Computed values

## trigonal In<sub>2</sub>SSe<sub>2</sub> (P-3m1)
HSE12 results
theoretical lowest direct band-gap energy E<sub>dir</sub>: 1.731 eV

## C12H6N2O2S (P21/c), at 2 GPa
r2SCAN+D3(BJ) results
reciprocal of the direction-averaged inverse hole effective mass: 2.037 m_0

## monoclinic ScAuGa (C2/m)
PBEsol results
volume per atom: 18.1 Å³/atom

## orthorhombic TaMoCo<sub>3</sub>Ni<sub>3</sub> (Amm2)
optB88-vdW results
average DOS within approximately ±0.2 eV of the Fermi level: 0.650 states/eV per atom

## W2HfS2Se4 (P3m1)
HSE06+D3(BJ) results
remark: doubtful: it includes the strain energy of another functional's geometry
ΔH<sub>f</sub>: -0.85 eV atom⁻¹

## orthorhombic Ti<sub>4</sub>Ru<sub>2</sub>Fe<sub>4</sub>Ir<sub>2</sub>Zn<sub>3</sub>Ga (Fmm2), external pressure of 6 GPa
r2SCAN results
average DOS within approximately ±0.4 eV of the Fermi level: 0.602 states/eV per atom
spin polarization P close to the Fermi level: -54.27 %
maximum atom-resolved spin moment: 2.545 μB

## Ca3Sc2Cr2As2O5 (I4/mmm)
SevenNet-l3i5 (machine-learned potential) results
remark: without LO-TO splitting
highest optical phonon frequency at Γ: 646 cm-1

## triclinic C<sub>10</sub>H<sub>8</sub>Br<sub>2</sub>Cl<sub>2</sub>Sb<sub>2</sub>Pt (P-1)
r2SCAN+D3(BJ) results
volumetric mass density: 3.647 g cm⁻³
⟨d<sub>NN</sub>⟩: 1.400 Å
a: 3.951 Å
cell length b: 8.614 Å
lattice constant c: 10.75 Å
average Sb-site bond length (2 nearest neighbors): 2.039 Å

## trigonal GeGa<sub>4</sub>STe<sub>6</sub> (P-3m1)
rev-vdW-DF2 results
average DOS within approximately ±0.4 eV of the Fermi level: 0.461 states/eV per atom

## MgZrPd2 (Cmmm), +1.5% biaxial strain in the (100) plane
r2SCAN results
a: 6.557 Å
cell length b: 13.87 Å
lattice constant c: 3.071 Å
volumetric mass density: 7.812 g cm⁻³
⟨d<sub>NN</sub>⟩: 2.824 Å
minimum first-shell coordination distance d<sub>min</sub> of Zr: 2.849 Å

## trigonal TiSnS<sub>2</sub>Se<sub>2</sub> (P-3m1)
rev-vdW-DF2 results
volume per atom: 22.4 Å³/atom

## monoclinic C<sub>34</sub>H<sub>28</sub>N<sub>4</sub> (C2/m), external pressure of 6 GPa
r2SCAN+D3(BJ)-ATM results
volume per atom: 7.7 Å³/atom
experimental value: C34H28N4 (C2/m) at ambient pressure: volume 10.25 Å³/atom (296 K, diffraction)

## tetragonal Rb<sub>2</sub>CoF<sub>4</sub> (I4/mmm), +2% strain along the [110] axis, no transverse cell relaxation
r2SCAN results
average DOS within approximately ±0.2 eV of the Fermi level: 0.641 states/eV per atom
spin polarization P close to the Fermi level: -100 %
maximum atom-resolved spin moment: 2.749 μB
uniaxial stress (+ tensile, − compressive): 1.603 GPa

## orthorhombic HfGeO<sub>4</sub> (Cmmm), (100) plane strained biaxially by -1.2%
HSE06 results
theoretical energy band gap: 3.47 eV

## SrRuNi3O8 (R-3m)
PBEsol results
average DOS within approximately ±0.4 eV of the Fermi level: 0.686 states/eV per atom
spin polarization P close to the Fermi level: 1.47 %
maximum atom-resolved spin moment: 0.945 μB

## rhombohedral ordered Zr<sub>0.25</sub>Ti<sub>0.75</sub>S<sub>2</sub> (R-3m)
r2SCAN+D3(BJ) results
volume per atom: 20.6 Å³/atom

## rhombohedral Ni<sub>2</sub>RuAl<sub>4</sub> (R3m)
HSE06 results
average DOS within approximately ±0.2 eV of the Fermi level: 0.399 states/eV per atom

## orthorhombic Ti<sub>2</sub>CrCN<sub>2</sub> (Fmm2)
PET-OMat-S (machine-learned potential) results
G<sub>Hill</sub>: 145.5 GPa
VRH Young's modulus: 363.0 GPa
ν (Hill average): 0.247
v<sub>L</sub> (polycrystal): 8.925 km s⁻¹
polycrystalline transverse sound velocity: 5.172 km s⁻¹
θ<sub>D</sub> from elastic constants: 805.5 K

## PuGaSn (P6/mmm)
AM05 results
net magnetic moment μ: 1.86 Bohr magnetons per atom

## tetragonal FeCo<sub>4</sub>AgGa<sub>2</sub> (P4/mmm), in the unit cell of FeRh<sub>4</sub>AgGa<sub>2</sub>
PBEsol results
⟨d<sub>NN</sub>⟩: 2.571 Å
average Co-site bond length (14 nearest neighbors): 2.789 Å

## triclinic As<sub>2</sub>TeSeBr<sub>2</sub> (P1)
rVV10 results
electron effective mass m*: 0.34 m_0

## rhombohedral Pb<sub>2</sub>Hg<sub>2</sub>SeTe<sub>3</sub> (R-3m)
PET-MAD-S 1.6 (machine-learned potential) results
remark: without LO-TO splitting
highest optical phonon frequency at Γ: 116 cm-1

## Ca2OsBiO6 (R-3), -2% biaxial strain in the (0001) plane
HSE12 results
maximum atom-resolved spin moment: 2.267 μB

## cubic AsTe (Fm-3m)
LDA results
volume per atom: 25.4 Å³/atom